Calculated properties

Compound & Space group & Case & Theory & Remark & Result & lab value \\
\hline
AgPt$_{4}$Ca & F$\bar{4}$3m & - & DFT-PBEsol & doubtful & DOS within ~0.2 eV of E$_{F}$ 0.536 states/eV per atom & - \\
Sn$_{5}$Co$_{2}$Sc$_{4}$ & C2/m & - & DFT (r2SCAN) & - & formation energy from the elements -0.47 eV atom⁻¹ & - \\
Na2GeN2 & C2/m & - & DFT-PBEsol & - & average of the 2 shortest interatomic distances from the Ge site 1.695 angstrom & - \\
ordered In$_{0.2}$Ga$_{0.8}$N & Cm & at a pressure of 3 GPa & DFT-PBEsol & - & hole effective mass m$_{h}$* harmonically averaged over directions 0.320 m₀ & - \\
Re$_{2}$Nb$_{2}$S$_{5}$Te$_{3}$ & P3m1 & - & N12-SX & - & DOS within ~0.4 eV of E$_{F}$ 0.528 states/eV per atom & - \\
AgAu$_{8}$ & I4/mmm & [110] axis strained uniaxially by -0.5% & EAM (force field) & - & mean atomic volume 17.2 A^3/atom & - \\
ZnBa$_{2}$O$_{2}$Cl$_{2}$ & C2/m & - & hybrid DFT (HSE06) & doubtful: two programs disagree under PBEsol & unit cell dimension a 11.68 angstrom; average of the 3 shortest interatomic distances from the Ba site 2.582 angstrom & - \\
FeSc$_{2}$BaO$_{6}$ & R$\bar{3}$ & - & DFT (r2SCAN) & - & mean atomic volume 13.3 A^3/atom & - \\
WFePt6 & P4/mmm & - & vdW-DF-cx & doubtful: it includes the strain energy of another functional's geometry & formation energy from the elements -0.22 eV atom⁻¹ & - \\
LiCaP & P6$_{3}$/mmc & - & DFT (LDA) & without LO-TO splitting & highest-frequency Γ mode without LO–TO splitting 483 cm-1 & - \\
AlB2-type MnB$_{2}$ & - & sheared by +3.38% between the [1$\bar{1}$00] and [0001] axes & DFT (LDA) & - & magnetic moment 0.00 Bohr magnetons per atom & unstrained MnB2 (AlB2 type, P6/mmm): saturation moment per atom 0.0633 μB \\
ordered CdSe$_{0.5}$S$_{0.5}$ & Pmc2$_{1}$ & - & hybrid DFT (HSE06) & - & threshold energy for strong absorption (10 per micrometer) 3.522 eV; optical reflectance for 589 nm light 18.99 %; n at 589 nm 2.515; imaginary part of the refractive index at 589 nm 0.252; n at 193 nm 2.144; imaginary part of the refractive index at 193 nm 1.377 & CdSe0.5S0.5 (alloy, P63mc): refractive index 2.35 (film, transmission) \\
Mn$_{2}$HfCa$_{3}$O$_{9}$ & P$\bar{3}$m1 & - & SevenNet-l3i5 (machine-learned potential) & without LO-TO splitting & highest-frequency Γ mode without LO–TO splitting 852 cm-1 & - \\
H-type La$_{2}$Si$_{2}$O$_{7}$ & P$\bar{1}$ & [010] axis strained uniaxially by +0.8% & DD-RSH-CAM & - & computed direct band gap 8.582 eV & - \\
L12 Ni$_{3}$Ge & Pm$\bar{3}$m & - & DFT (r2SCAN) & - & formation energy from the elements -0.24 eV atom⁻¹ & formation enthalpy -0.303 eV/atom \\
Al$_{7}$Cu$_{2}$Co$_{5}$ & P4/mmm & - & MACE-MPA-0 (machine-learned potential) & - & compression modulus 170 GPa & - \\